SrCo₇F₁₆ (space group P1) by r2SCAN+U -> ΔHf -2.55 eV per atom
BiCuTe₂ (space group Pnma) by r2SCAN+D4 -> ΔHf -0.14 eV per atom [expt.: BiCuTe2 (phase not stated): formation enthalpy -61.3 kJ/mol (298 K, EMF)]
BaScON (space group P4/nmm) by r2SCAN+rVV10 -> ΔHf -2.46 eV per atom
GaAl₃O₆ (space group R3) by r2SCAN -> ΔHf -2.99 eV per atom
monoclinic Li₂ZrO₃ (space group C2/c) by r2SCAN -> ΔHf -2.96 eV per atom [expt.: formation enthalpy -1762 kJ/mol (298 K, Kubaschewski's thermochemical tables)]
CsCuZrSe₂S (space group Cmcm) by r2SCAN -> ΔHf -1.40 eV per atom
WMoC₂ (space group P-6m2) by r2SCAN -> ΔHf -0.17 eV per atom
TaS3 (space group P21/m) by r2SCAN+rVV10 -> ΔHf -0.82 eV per atom
Sc₂HfN₃ (space group P-3m1) by r2SCAN -> ΔHf -2.15 eV per atom
orthorhombic PdSi by r2SCAN+rVV10 -> ΔHf -0.52 eV per atom [expt.: formation enthalpy -54 kJ/mol]
Ni₃As₅ (space group Cmc2₁) by r2SCAN -> ΔHf -0.27 eV per atom
Lu₃ThV₄O₁₂ (space group Pm) by r2SCAN -> ΔHf -3.28 eV per atom